(0001) Ge₂Zr surface (#180) by r²SCAN -> work function φ 3.5 eV
Ba₂O₁₈Ru₇ (#2) by r²SCAN -> volumetric mass density 6.46 g/cc, ΔE vs. competing phases -4 meV atom⁻¹, cohesive energy (E_coh) 5.19 eV per atom
(221) Ca₃Pt₂ surface (#127) by r²SCAN -> work function φ 2.9 eV
AgAl₃O₁₀V₂ (#166) by r²SCAN+rVV10 -> magnetic moment 0.0 μB per atom
NaSSeTa (#186) by r²SCAN+rVV10 -> magnetic moment 0.0 μB per atom
GdLuScH3O3 (Imm2) by r²SCAN -> magnetic moment 0.0 μB per atom
La2Pd2S (P-3m1), neutral S vacancy by r²SCAN -> vacancy-induced Δμ_tot 0.56 μB
(210) SnZr₂ surface (#62) by r²SCAN -> surface energy σ 1.5 J/m²
In₂N₄ScW₂ (#166) by r²SCAN+rVV10 -> magnetic moment 0.0 μB per atom
Ga₉Sb₇Se₉ (#143) by r²SCAN+D4 -> volumetric mass density 4.91 g/cc, ΔE vs. competing phases 41 meV atom⁻¹
HfSi₂TiV₂ (#51) by r²SCAN -> volume 15 Å3/atom
O₆Sr₃Te (#2) by HSE -> ΔE_f -2.4 eV per atom
Y2Hf2Mo7O28 (C2/c) by HSE -> calculated bandgap 4.7 eV
GeHfNa₂O₅ (#129) by HSE -> calculated minimum direct energy gap 5.85 eV
Al₃In₄MgN₁₂SbSnZn₂ (#1) by r²SCAN+rVV10 -> ΔE_f -0.6 eV per atom
CrFe₂O₄ (#91) by r²SCAN+U -> ΔE vs. competing phases 10 meV atom⁻¹
(102) ScSe₃Y surface (#70) by r²SCAN+rVV10 -> surface energy σ 0.7 J/m²
InLi₃O₈V₂ (#12) by r²SCAN -> volumetric mass density 3.85 g/cc, ΔE vs. competing phases 16 meV atom⁻¹, cohesive energy (E_coh) 5.22 eV per atom
HgPd2Te6 (R-3) by r²SCAN+rVV10 -> ΔE_f -0.2 eV per atom
LiAgZnSiO4 (I-4) by r²SCAN -> ΔE_f -2.0 eV per atom
KPaO3 (Pm-3m) by r²SCAN -> shear modulus G 68 GPa, E 176 GPa
CdTe2 (Pa-3) by HSE -> calculated minimum direct energy gap 1.30 eV, calculated fundamental gap including spin–orbit effects 0.98 eV; vs experiment: CdTe2 (Pa-3): band gap = 1.08 eV (film, indirect gap)
(010) Mg₂Se₈Sn₂Zr surface (#19) by r²SCAN -> surface energy σ 0.2 J/m²
RaGeSi5N8 (Pmn21), B on Si's site by derived from HSE06, and from the study of a defect (r²SCAN, against HSE06's band edges, with one trapped carrier's self-interaction removed) -> depth of the dopant acceptor level from the nearest band edge 1.77 eV
C₂Zr₃ (#164), spin polarization neglected by r²SCAN+rVV10 -> ΔE_f -0.9 eV per atom
Ba3ScZr2O8F (P4mm) by HSE -> ΔE_f -3.5 eV per atom
Ga₃InO₆ (#8), H interstitial by derived from HSE06, and from a hydrogen-like model (on r²SCAN's band mass), and from the study of a defect (r²SCAN, against HSE06's band edges) -> H⁺ formation energy at the hydrogen donor level 1.28 eV
(111̄) Br₃₂HgLi₈Sn₁₁ surface (#12) by r²SCAN -> surface energy σ 0.1 J/m²
Li3Sb2(PO4)3 (P21/c) by r²SCAN -> bulk modulus B 44 GPa
(101) Co₂GeSi surface (#4) by r²SCAN -> r2SCAN molecular adsorption energy of H₂O -0.27 eV
NaS₃Th₂ (#12) by r²SCAN -> volume 23 Å3/atom
Fe₅H₉O₄₉PbS₁₂ (#1) by r²SCAN+U+rVV10 -> volumetric mass density 3.06 g/cc, ΔE vs. competing phases 13 meV atom⁻¹